Calculated properties

We ran HSE06+D3 on scheelite-type EuWO4 (remark: D3 may have made this false) and found that its enthalpy of formation is -2.7 eV/atom.

When hexagonal FeGe is calculated with DFT (r2SCAN), the enthalpy of formation is 0.0 eV/atom.

We ran r2SCAN+rVV10 on Eu3S4 (I-43d) and found that its enthalpy of formation is -2.2 eV/atom.

When NaAsS2 (P21/c) is calculated with DFT (r2SCAN), the enthalpy of formation is -0.7 eV/atom.

We ran r2SCAN0 on CuCrO2 (R-3m) and found that its enthalpy of formation is -1.9 eV/atom. As measured, it has a formation enthalpy of -670.8 kJ/mol (delafossite 3R, powder, 298 K, third-law analysis of literature emf data with measured heat capacity).

When Ga2Sn2S5 (Pna21) is calculated with r2SCAN, corrected for spin-orbit coupling, the enthalpy of formation is -0.7 eV/atom.

When Ta4AlC3 (P63/mmc) is calculated with hybrid DFT (HSE06), the enthalpy of formation is -0.7 eV/atom.

When Cs2CO3 (P21/c) is calculated with r2SCAN0, the enthalpy of formation is -1.9 eV/atom. Experimentally, it has a formation enthalpy of -1139.7 kJ/mol (298 K).

When K6Yb3P5S20 (C2/c) is calculated with r2SCAN+D4, the enthalpy of formation is -1.2 eV/atom.

When chalcopyrite AgAlTe2 is calculated with BEEF-vdW, the enthalpy of formation is -0.3 eV/atom.

When cubic KZnF3 is calculated with r2SCANh, the enthalpy of formation is -2.9 eV/atom.

We ran DFT (PBEsol) on defect chalcopyrite CdGa2S4 and found that its enthalpy of formation is -0.7 eV/atom.

When vacancy-ordered double perovskite Cs2TeBr6 (Fm-3m) is calculated with MS2, the enthalpy of formation is -1.2 eV/atom.

We ran SCAN on TbPO4 (I41/amd) and found that its enthalpy of formation is -3.3 eV/atom. In experiments on it, the formation enthalpy is -1969 kJ/mol (powder, 298.15 K, oxide-melt solution calorimetry).

We ran vdW-DF2 on CdSb (Pbca) and found that its enthalpy of formation is 0.0 eV/atom. Measurements on it find a formation enthalpy of -14.39 kJ/mol.

When zircon-type YbVO4 is calculated with r2SCAN+D4, the enthalpy of formation is -3.1 eV/atom.